Crystal; Space group; Case; Functional; Remark; Computed band gap [eV]; measured
CaCuN; P42/mmc, #131; -; sX-LDA; -; 1.68; -
ordered BeBr1.5Cl0.5; P1, #1; -; rVV10; -; 5.06; -
RbAgAu2Se2; C2/m, #12; -; HLE16; -; 2.93; -
LiGaC; F-43m, #216; lattice parameters set to LiAlC values; DFT-HSE06; -; 1.68; -
beta-MoNi4; -; biaxial ε∥ = -1.5%, (001) plane; DFT-HSE06; -; 0.00; unstrained MoNi4 (I4/m): band gap 0 eV (metallic, no gap)
rocksaline MgMoN2; -; ε_[0001] = +1%, uniaxial; TM; -; 0.92; -
ScGa5N6; P3m1; -; DFT (LDA); -; 2.07; -
FrKF2; R-3m, #166; biaxial ε∥ = -1.2%, (0001) plane; DFT-r2SCAN; -; 5.85; -
Al4SbBi3; P-43m, #215; -; DFT-PBEsol; doubtful: the gap is so narrow that the bands may be crossed or inverted; 0.11; -
AgAuSn8; C222, #21; biaxial ε∥ = +2%, (100) plane; vdW-DF-cx; -; 0.00; -
Ca4Po3S; Pm-3m, #221; -; DFT-HSE06; -; 2.34; -
Mo3Si4C7; R3m, #160; -; DFT-HSE06; -; 0.00; -
CaTl2I4; C2/m; -3.6% uniaxial strain along [010]; DFT-HSE06; -; 3.16; -
LaSc2Ni; P4/mmm; -; DFT-HSE06; -; 0.00; -
LaNbO4; P2/c, #13; -; DD-r2SCANH; -; 5.75; LaNbO4 (C2/c): optical gap 4.35 eV (from a fit that allows for excitons, at an unstated temperature, by diffuse reflectance, on a powder)
chalcopyrite MgSiAs2; I-42d, #122; -; DD-RSH-CAM; -; 1.93; optical gap 1.83 eV (at an unstated temperature)
InGaSb; P63/mmc, #194; -; DFT-r2SCAN; -; 0.00; -
TiTa2NbC2; Pm; -; HISS; -; 0.00; -
BSi2As; I-42d, #122; biaxial ε∥ = -0.75%, (001) plane; DFT-PBEsol; -; 0.00; -
alpha-SeO2; -; -; HISS; -; 5.87; -
SnHg3Se2Te2; Fmm2, #42; -; DFT-HSE06; -; 0.00; -
Cd2Sn2S3Se; Cm; on the lattice of Pb2Sn2S3Se; DFT-HSE06; -; 1.38; -
MgSc2HfO6; R3, #146; -; GW (G0W0 from HSE06); -; 7.46; -
ordered Si0.5Ge0.5; Pmma, #51; -; DFT-HSE06; -; 0.90; Si0.5Ge0.5 (alloy, amorphous): optical gap 1.45 eV (film, hydrogenated a-Si,Ge:H, about 50 at.% Ge, glow discharge, Tauc plot)